DFT results

crystal & space group & experiment & theory & remark & formation energy [eV/atom] \\
\hline
Rb3BrI2 & P4/mmm & - & DFT-PBEsol & - & -1.68 \\
NbSSe & R3m & - & PBE+D3(BJ) & - & -1.01 \\
LaGa₂ & P6/mmm & formation enthalpy = -208 kJ/mol (give or take 0.025, by direct synthesis calorimetry) & MS2 & doubtful: it includes the strain energy of another functional's geometry & -0.76 \\
ScAlTaNbO8 & Cm & - & DFT-PBEsol & - & -3.08 \\